First-principles data

tetragonal CuHfZr (space group #107) by PET-OMat-S (machine-learned potential) -> mean atomic volume 19.1 Å3/atom
monoclinic Pb<sub>8</sub>S<sub>5</sub>SeTe<sub>2</sub> (space group #10), +1.5% uniaxial strain along [001] by DFT (PBEsol) -> mean atomic volume 27.9 Å3/atom
Cu2HgSnSTe3 (space group Cm) by DFT (PBEsol) -> mean atomic volume 27.2 Å3/atom
orthorhombic barium copper tin sulfide (space group #23), at 2 GPa by PET-OMat-S (machine-learned potential) -> mean atomic volume 23.4 Å3/atom
orthorhombic PtLa<sub>4</sub>Se<sub>3</sub> (space group #65), +0.5% uniaxial strain along [010] by r2SCAN meta-GGA -> mean atomic volume 28.7 Å3/atom
hexagonal AuBaP (space group #187), +0.5% uniaxial strain along [0001] by DFT (PBEsol) -> mean atomic volume 24.9 Å3/atom
tetragonal ZrCo<sub>2</sub>Si<sub>2</sub> (space group #139), +1.5% biaxial strain in the (100) plane by MACE-MPA-0 (machine-learned potential) -> mean atomic volume 13.8 Å3/atom
CaIrO3-type magnesium metasilicate, -1.2% uniaxial strain along [100] by rigid-ion Morse (force field) -> mean atomic volume 8.7 Å3/atom [lab value: unstrained MgSiO3 (Pbca): volume = 10.41 Å³/atom (diffraction)]